{"formula": "CrCo6Ga", "sg": "Fm-3m", "xc": "r²SCAN", "crystallographic density D_x [g/cm3]": 8.73, "cohesive energy [eV atom⁻¹]": 4.24, "electronic DOS g(E_F) [per eV per atom]": 0.971}
{"formula": "MnInAl2", "sg": "P4/nmm", "xc": "r²SCAN", "remark": "the magnetic order is undecided", "largest local moment [μB]": 3.13, "unsigned degree of spin polarisation at E_F [%]": 4, "E(lowest non-FM order) − E(FM) [meV per magnetic atom]": -18}
{"formula": "WN2", "sg": "P-6m2", "case": "no spin", "xc": "r²SCAN", "cell volume per atom [Å^3/atom]": 10, "observed": "WN2 (R-3m): volume 13.18 Å³/atom (diffraction)"}
{"formula": "(11-22) LaPtAl surface", "sg": "P-6m2", "xc": "r²SCAN", "γ_surf [J/m2]": 1.0}
{"formula": "YSc(BO3)2", "sg": "C2", "xc": "r²SCAN", "calculated band-gap energy [eV]": 4.5}
{"formula": "MgGeO3", "sg": "P63/mmc", "xc": "r²SCAN", "bulk modulus B_0 [GPa]": 171, "observed": "MgGeO3 (R-3): bulk modulus 180 GPa (single crystal, high-pressure single-crystal X-ray diffraction)"}
{"formula": "Cs3FeI4F", "sg": "Cm", "xc": "r2SCAN+U", "remark": "the magnetic order is undecided", "largest local moment [μB]": 3.20, "magnetization [T]": 0.12, "E(lowest non-FM order) − E(FM) [meV per magnetic atom]": 0.0}
{"formula": "Li2Ni3O5", "sg": "C2/m", "xc": "r2SCAN+U", "crystallographic density D_x [g/cm3]": 5.28, "energy relative to the most stable decomposition products [meV per atom]": 16, "electronic DOS g(E_F) [per eV per atom]": 0.18}
{"formula": "HfSn3", "sg": "Pmma", "xc": "r²SCAN", "crystallographic density D_x [g/cm3]": 8.09, "energy relative to the most stable decomposition products [meV per atom]": 152, "cohesive energy [eV atom⁻¹]": 4.08, "electronic DOS g(E_F) [per eV per atom]": 0.49}
{"formula": "YCdAsO", "sg": "P4/nmm", "xc": "HSE06", "calculated band-gap energy [eV]": 1.5}
{"formula": "(102) BaMgS2 surface", "sg": "Pnma", "xc": "r2SCAN+rVV10", "γ_surf [J/m2]": 0.7}
{"formula": "(210) KAu surface", "sg": "Fm-3m", "xc": "r²SCAN", "γ_surf [J/m2]": 0.2}
{"formula": "Sr2LaCoO5", "sg": "Pna21", "xc": "r2SCAN+U", "ΔH_f [eV atom⁻¹]": -2.8}
{"formula": "CoInTeO5", "sg": "P21/c", "xc": "r2SCAN+U+rVV10", "ΔH_f [eV atom⁻¹]": -1.4}
{"formula": "AgAu6Zn2Al", "sg": "P4mm", "xc": "r2SCAN+rVV10", "G [GPa]": 17, "tensile modulus [GPa]": 49}
{"formula": "(021) GeSiO4 surface", "sg": "P2/c", "xc": "r²SCAN", "ionization potential [eV]": 8.2}